DFT results

Q: What does SevenNet-0 (machine-learned potential) give for Ca1 Ga2 N1 P3 Si1 [Cm, monoclinic]?
A: The E_form is -0.50 eV/atom.

Q: What does r²SCAN give for O6 Si1 Sr1 Te1 [P-6c2, hexagonal]?
A: The cell volume per atom is 12.8 Å^3/atom.

Q: What does LDA give for vacancy-ordered double perovskite Rb2SnCl6 [Fm-3m]?
A: The theoretical Eg (direct) is 1.753 eV.
In experiments on it, the optical gap is 4.42 eV (powder, diffuse reflectance).

Q: What does HISS give for Mo1 Nb3 Ru2 [Cmmm, orthorhombic] (remark: without LO-TO splitting)?
A: The highest optical phonon frequency at Γ is 272 1/cm.

Q: What does LDA give for Hf2 Ni1 Ru3 [R-3m, rhombohedral]?
A: The near-Fermi-level density of states (DOS, window half-width ≈ 0.2 eV) is 1.089 states/eV per atom.

Task: estimate the DSH result for pyrite-type ZnSe2 [Pa-3, cubic].
Answer: theoretical band gap Eg 1.78 eV

Task: estimate the PET-OMat-S (machine-learned potential) result for Ag1 Cu1 La2 [Amm2, orthorhombic].
Answer: arithmetic mean of the Voigt and Reuss shear moduli 9.45 GPa, E_Hill 26.55 GPa, ν_VRH 0.405, polycrystalline longitudinal elastic wave velocity vl 2.921 km s⁻¹, polycrystalline shear wave velocity 1.168 km s⁻¹ and elastic-constant Debye temperature TD 131.4 K

Task: estimate the HSE result for Mn [R-3m] (at 15 GPa).
Answer: near-Fermi-level density of states (DOS, window half-width ≈ 0.2 eV) 0.802 states/eV per atom and average electron speed at the Fermi level 4.089 10⁵ m/s

Task: estimate the GGA-PBEsol result for Ag6 Si1 [C2/m, monoclinic] (remark: without LO-TO splitting).
Answer: highest optical phonon frequency at Γ 275 1/cm

Q: What does r²SCAN give for Co2 Mo1 Nb3 [Fmm2, orthorhombic]?
A: The near-Fermi-level density of states (DOS, window half-width ≈ 0.2 eV) is 0.883 states/eV per atom, the free-carrier plasma energy averaged over all directions is 3.263 eV and the orientationally averaged ρλ figure of merit is 13.82 10⁻¹⁶ Ω m².

Q: What does GGA-PBEsol give for ordered Ga0.75Al0.25As [P3m1, trigonal]?
A: The lowest zone-center optical phonon frequency (negative if imaginary) is 47.72 1/cm, the directionally averaged lattice thermal conductivity κL at 300 K is 28.93 W/mK, the lattice thermal conductivity perpendicular to the c axis at 300 K is 31.28 W/mK and the average lattice thermal conductivity of the isotopically pure crystal at 300 K is 29.32 W/mK.

Task: estimate the GGA-PBEsol result for Al2 La6 O1 [Fm-3m, cubic] (uniaxially strained by +0.75% along [110]).
Answer: near-Fermi-level density of states (DOS, window half-width ≈ 0.2 eV) 1.053 states/eV per atom, strain energy 0.302 meV/atom and stress along the uniaxial loading direction (positive for tension) 0.479 GPa

Q: What does LDA give for Cl2 H1 Rb1 [I4/mcm, tetragonal]?
A: The arithmetic mean of the Voigt and Reuss shear moduli is 9.62 GPa, the E_Hill is 24.94 GPa, the elastic constant C11 is 34.32 GPa, the elastic constant C12 is 18.48 GPa, the elastic constant C13 is 14.03 GPa and the elastic constant C33 is 25.74 GPa.

Task: estimate the PET-MAD-S 1.6 (machine-learned potential) result for chalcopyrite ZnSiAs2 [I-42d] (at 1.5 GPa).
Answer: cell volume per atom 21.1 Å^3/atom

Task: estimate the HSE result for BaSr2Cd2O5 [C2/m].
Answer: theoretical Eg (direct) 3.211 eV

Q: What does CHGNet 0.3.0 (machine-learned potential) give for NiSi [C2/m]?
A: The cell volume per atom is 12.8 Å^3/atom.
Experiment gives NiSi (Pnma) a volume of 12.15 Å³/atom (diffraction).

Q: What does PET-OMat-S (machine-learned potential) give for wurtzite ZnSe [P63mc]?
A: The cell volume per atom is 23.7 Å^3/atom.
As measured, it has a volume of 22.39 Å³/atom (diffraction).

Q: What does GGA-PBEsol give for ordered In0.5Al0.5P0.5As0.5 [P3m1, trigonal] (under 3 GPa pressure)?
A: The cell volume per atom is 23.2 Å^3/atom.

Q: What does SevenNet-l3i5 (machine-learned potential) give for In1 Sc1 Se2 [R3m, rhombohedral]?
A: The cell volume per atom is 26.0 Å^3/atom.

Q: What does PET-OMAD-S (machine-learned potential) give for Ca1 Mg1 Sb1 [I4/mmm, tetragonal]?
A: The elastic constant C44 is 24.89 GPa, the ν_VRH is 0.220, the polycrystalline longitudinal elastic wave velocity vl is 4.608 km s⁻¹, the polycrystalline shear wave velocity is 2.761 km s⁻¹ and the elastic-constant Debye temperature TD is 307.3 K.

Q: What does rigid-ion Morse (force field) give for ilmenite-type MgGeO3 [R-3] (+3% biaxial strain in the (10-10) plane)?
A: The strain energy is 17.99 meV/atom and the average in-plane normal stress (+ tensile, − compressive) is 9.029 GPa.

Task: estimate the LDA result for C1 Hf3 Zr1 [Pm-3m, cubic].
Answer: arithmetic mean of the Voigt and Reuss shear moduli 66.36 GPa, E_Hill 174.2 GPa, elastic constant C11 246.2 GPa, elastic constant C12 109.4 GPa, elastic constant C44 65.03 GPa and ν_VRH 0.313

Q: What does SevenNet-l3i5 (machine-learned potential) give for ordered Ga0.25Al0.75P0.75As0.25 [P3m1, trigonal]?
A: The E_form is -0.55 eV/atom.

Q: What does PET-OMAD-S (machine-learned potential) give for Ag1 Pt4 Sr1 [F-43m, cubic]?
A: The cell volume per atom is 18.0 Å^3/atom.

Task: estimate the GGA-PBEsol result for B2 N1 P1 [P3m1, trigonal] (-1.5% biaxial strain parallel to (11-20)).
Answer: strain energy 7.730 meV/atom and average in-plane normal stress (+ tensile, − compressive) -9.636 GPa

Task: estimate the PET-OMat-S (machine-learned potential) result for Be1 P4 Pb1 Sn1 Zn1 [I-4, tetragonal] (remark: without LO-TO splitting).
Answer: highest optical phonon frequency at Γ 551 1/cm

Q: What does GGA-PBEsol give for Ge2SiN4 [Imma] (-2.25% biaxial strain in the (001) plane) (remark: without LO-TO splitting)?
A: The highest optical phonon frequency at Γ is 908 1/cm.

Q: What does GGA-PBEsol give for Cl2 Hg1 Mn1 [C2/m, monoclinic] (+2.4% (010) biaxial strain, out-of-plane dimension fixed)?
A: The magnetic moment per atom is 0.00 μ_B/atom.

Task: estimate the GGA-PBEsol result for ordered ZrVSn0.75Ge0.25 [I4mm, tetragonal].
Answer: ρ 7.499 g cm⁻³, nearest-neighbor distance averaged over all atoms 2.691 Å, length of lattice vector a 5.403 Å, c-axis length 15.13 Å, Sn–neighbour distance averaged over the 9 closest atoms 2.800 Å and Ge–neighbour distance averaged over the 9 closest atoms 2.721 Å

Q: What does AFQMC give for ordered Cs2S0.5Se0.5 [R-3m, rhombohedral]?
A: The E_coh is 2.665 eV/atom.

Q: What does GGA-PBEsol give for P2 Sn1 Zn1 [P-4m2, tetragonal] (+0.8% biaxial strain parallel to (001)) (remark: without LO-TO splitting)?
A: The highest optical phonon frequency at Γ is 326 1/cm.

Q: What does r²SCAN give for In2 N5 Sc2 Y1 [R-3m, rhombohedral]?
A: The ρ is 6.348 g cm⁻³, the nearest-neighbor distance averaged over all atoms is 2.303 Å, the length of lattice vector a is 3.293 Å, the c-axis length is 39.99 Å and the ⟨dNN⟩ (Y site, 6-fold coordination) is 2.387 Å.